Calculated properties

orthorhombic AgCoCuNi [Pmm2], +1% [001] uniaxial strain, lateral dimensions fixed by PBEsol → tension-positive uniaxial stress 2.445 GPa
tetragonal CdMgRh8Si2Zn4 [I4/mmm] by PBEsol → density of states within about 0.4 eV of the Fermi energy 0.344 states/eV per atom, arithmetic mean of the Voigt and Reuss shear moduli 90.20 GPa, isotropic Young's modulus in the Voigt–Reuss–Hill (VRH) scheme 234.6 GPa, C11 305.7 GPa, C12 151.3 GPa, C13 148.2 GPa
alpha-molybdenum diboride [P6/mmm], +1% uniaxial strain parallel to [1-100] by HSE06 → atomic volume 8.6 Å³/atom [measured: unstrained MoB2 (P6/mmm): volume = 8.36 Å³/atom (diffraction)]
tetragonal Bi2HgSn [I-42d] by PBEsol → ΔH_f 0.13 eV/atom
Ca5Pb4Al [P4/mmm] by PBEsol → ΔH_f -0.50 eV/atom
monoclinic C2H6Hg [P2_1/c], at p = 1 GPa by rVV10 → calculated E_g^dir 4.002 eV
trigonal Ag2Ni7Ru3 [P3m1] by SevenNet-0 (machine-learned potential) (remark: without LO-TO splitting) → top zone-centre optical mode 307 cm-1
monoclinic C8H8N4O2 [P2_1/c], at p = 1.5 GPa by r2SCAN+D3(BJ)-ATM → atomic volume 8.1 Å³/atom [measured: C8H8N4O2 (P21/c) at ambient pressure: volume = 8.95 Å³/atom (100 K, diffraction)]
tetragonal AgNaO4PTl [I-4] by WC → ΔH_f -1.62 eV/atom
cubic Cr7Sn [Pm-3] by MACE-MPA-0 (machine-learned potential) → lowest zone-center optical phonon frequency (negative if imaginary) 100.5 cm-1
tetragonal NPtTi2V [P4/mmm], -1.5% (110) biaxial strain, out-of-plane dimension fixed by OFR2 → density of states within about 0.2 eV of the Fermi energy 0.583 states/eV per atom, strain energy 11.05 meV/atom, direction-averaged in-plane stress σ_ip (positive for tension) -9.197 GPa
SnGeSSe [Pm] by r2SCAN+rVV10 → calculated E_g^dir 0.737 eV